When Ga2 In2 S1 Se3 (space group P3m1) ([11-20] axis strained uniaxially by -1%) is calculated with PBE+D3(BJ) (remark: without LO-TO splitting), the top optical phonon is 294 cm⁻¹.
When sylvanite (AuAgTe4) ([010] axis strained uniaxially by +1.5%) is calculated with PET-OMAD-S+D3(BJ) (machine-learned potential) (remark: doubtful: it relaxed to a cell whose proportions differ from the given one's by over 8%; without LO-TO splitting), the top optical phonon is 152 cm⁻¹. As measured, unstrained AuAgTe4 (P2/c) has a highest zone-centre phonon of 158 cm⁻¹ (300 K, polarized Raman).
We ran MACE-MPA-0 (machine-learned potential) on O3 W1 (space group P-42_1m) ([110] axis strained uniaxially by +1%) (remark: without LO-TO splitting) and found that its top optical phonon is 970 cm⁻¹.
When SrTiO2Se (space group Pmm2) (at 5 GPa) is calculated with PET-OMat-S (machine-learned potential) (remark: without LO-TO splitting), the top optical phonon is 748 cm⁻¹.
We ran DFT-PBEsol on CuCd (space group Pm-3m) (remark: without LO-TO splitting) and found that its top optical phonon is 172 cm⁻¹.
We ran EAM (force field) on Fe3Co7 (space group Amm2) (remark: without LO-TO splitting) and found that its top optical phonon is 310 cm⁻¹.
When ordered In0.75Ga0.25Se (space group Cmmm) (constrained to the In3GaTe4 lattice) is calculated with DFT-PBEsol (remark: without LO-TO splitting), the top optical phonon is 124 cm⁻¹.
We ran PET-MAD-S 1.6 (machine-learned potential) on half-Heusler MgCuSb (space group F-43m) (+1.5% biaxial strain in the (001) plane) (remark: without LO-TO splitting) and found that its top optical phonon is 217 cm⁻¹.
We ran DFT-PBE on O4 Sc1 Ta1 (space group P-4m2) (remark: without LO-TO splitting) and found that its top optical phonon is 663 cm⁻¹.
We ran SevenNet-l3i5+D3(BJ) (machine-learned potential) on La1 O3 Sc1 (space group P3m1) (remark: without LO-TO splitting) and found that its top optical phonon is 563 cm⁻¹.
We ran DFT-PBEsol on Cs2NaCl3 (space group P-3m1) (remark: without LO-TO splitting) and found that its top optical phonon is 181 cm⁻¹.
We ran PET-OMAD-S (machine-learned potential) on Co2 Hf1 Si2 (space group I4/mmm) (uniaxial ε_[001] = +2.4%, ε_⊥ = 0) (remark: without LO-TO splitting) and found that its top optical phonon is 491 cm⁻¹.
We ran SevenNet-0 (machine-learned potential) on LaTiO2Se (space group P4/mmm) (remark: without LO-TO splitting) and found that its top optical phonon is 334 cm⁻¹.
When cubic BaSnO3 (space group Pm-3m) (+1% uniaxial strain along [111]) is calculated with DFT-PBEsol (remark: without LO-TO splitting), the top optical phonon is 607 cm⁻¹. Experimentally, BaSnO3 (cubic perovskite, Pm-3m) has a highest zone-centre phonon of 723 cm⁻¹ (single crystal, LO3 mode, flux-grown, far-IR spectroscopy).
We ran revPBE on Ge1 N2 Zn1 (space group P3m1) (constrained to the ZnSiN2 lattice) (remark: without LO-TO splitting) and found that its top optical phonon is 827 cm⁻¹. Experiment gives unstrained Ge1 N2 Zn1 (Pna21) a highest zone-centre phonon of 785.9 cm⁻¹ (single crystal, polarized micro-Raman).
When CuPt-ordered InGaSb2 (space group R3m) (-1% uniaxial strain along [11-20]) is calculated with DFT-PBEsol (remark: without LO-TO splitting), the top optical phonon is 207 cm⁻¹.